## monoclinic yttrium oxide
evGW0@PBEsol results
theoretical lowest direct bandgap: 6.120 eV
measured: Y2O3 (Ia-3): band gap = 5.6 eV (approximate value)

## Sn$_3$Si$_3$N$_8$ in C2, no. 5, uniaxial [001] strain of +1.5%, laterally clamped
GW (G0W0 from r2SCAN) results
theoretical lowest direct bandgap: 2.906 eV

## CsRb2Ag3As2 in R-3m, -4.5% biaxial strain in the (0001) plane, other dimensions held
DD-RSH-CAM results
theoretical lowest direct bandgap: 2.041 eV

## Mg$_2$HgZnS$_4$ in Cm, no. 8
r2SCAN0 results
theoretical lowest direct bandgap: 3.308 eV

## BaLaKS$_3$ in Cmcm, no. 63
B3LYP results
remark: doubtful: the cell's symmetry or starting geometry may have kept it from a lower structure
theoretical lowest direct bandgap: 3.248 eV

## HfZr$_2$GeO$_8$ in Cmmm, no. 65
WC results
theoretical lowest direct bandgap: 2.257 eV

## GeSiO$_4$ in Cmmm, no. 65, lattice fixed to that of SnSiO$_4$
GW (G0W0 from PBEsol) results
theoretical lowest direct bandgap: 2.951 eV

## hexagonal lanthanum oxide in P-3m1, no. 164, +2% [11-20] uniaxial strain
LAK results
theoretical lowest direct bandgap: 4.431 eV
measured: La2O3 (C-form, Ia-3): optical gap = 5.6 eV (film, onset of strong absorption, UV absorption edge)

## C5H16N2O10P2 in P-1, at 0.5 GPa
HSE06+D3(BJ) results
theoretical lowest direct bandgap: 5.745 eV

## Cu$_3$Cd$_2$AsO$_6$ in C2/m, no. 12
HSE12s results
theoretical lowest direct bandgap: 1.899 eV

## Ac2NOCl in P3m1
PBEsol+SOC results
theoretical lowest direct bandgap: 2.123 eV

## ZrTiPd$_2$Si$_2$ in R3m, no. 160, (11-20)-plane biaxial strain: +2.4%
HSE06 results
theoretical lowest direct bandgap: 1.498 eV
median energy of optical excitations: 3.394 eV
energy difference ΔE with respect to the unstrained lattice: 16.06 meV atom⁻¹
average of the two in-plane principal stresses (tension taken as positive): 5.976 GPa

## Cd$_2$Al$_2$Se$_3$Te$_2$ in P-3m1, no. 164, (0001)-plane biaxial strain: -1.5%
rMS-RPBEl results
theoretical lowest direct bandgap: 1.207 eV

## C$_9$H$_8$ClNO$_3$ in P-1, no. 2
DD-RSH-CAM results
theoretical lowest direct bandgap: 6.348 eV

## BaCaAl4O8 in Pm, -1.5% biaxial strain in the (100) plane
LDA results
theoretical lowest direct bandgap: 4.392 eV

## SnP$_2$O$_6$F$_2$ in P-3, no. 147
DD-r2SCANH results
theoretical lowest direct bandgap: 9.640 eV

## chalcopyrite silver gallium telluride, -1% [110] uniaxial strain
HSE06 results
theoretical lowest direct bandgap: 1.202 eV
reciprocal of the direction-averaged inverse hole effective mass: 0.214 m0
energy difference ΔE with respect to the unstrained lattice: 0.506 meV atom⁻¹
σ (uniaxial, tension positive): -0.504 GPa
measured: unstrained AgGaTe2 (I-42d): band gap = 1.15 eV

## CdHgZn$_2$Te$_2$Se$_2$ in P1, no. 1
HSE06 results
theoretical lowest direct bandgap: 1.240 eV
reciprocal of the direction-averaged inverse hole effective mass: 0.207 m0

## BaLa2Nb2O9 in I4/mmm, -1% uniaxial strain along [100]
HSE06 results
theoretical lowest direct bandgap: 3.168 eV
energy difference ΔE with respect to the unstrained lattice: 1.295 meV atom⁻¹
σ (uniaxial, tension positive): -2.813 GPa

## Ca$_3$HfSnO$_7$ in I4mm, no. 107
MS-PBEl results
theoretical lowest direct bandgap: 4.045 eV

## POF in P2$_1$, no. 4, +3.6% [001] uniaxial strain
HSE06+D3 results
remark: doubtful: the cell may not be fully relaxed
theoretical lowest direct bandgap: 5.703 eV
reciprocal of the direction-averaged inverse hole effective mass: 1.252 m0

## K$_2$PtF$_6$ (potassium hexafluoroplatinate(IV)) in P-3m1, no. 164
LAK results
theoretical lowest direct bandgap: 3.148 eV

## In$_3$GaAl$_6$As$_6$Sb$_4$ in C2, no. 5, -1% [100] uniaxial strain
r2SCAN results
theoretical lowest direct bandgap: 1.070 eV

## In$_2$PAs in Pm, no. 6, (100)-plane biaxial strain: +1.5%
HSE06 results
theoretical lowest direct bandgap: 0.696 eV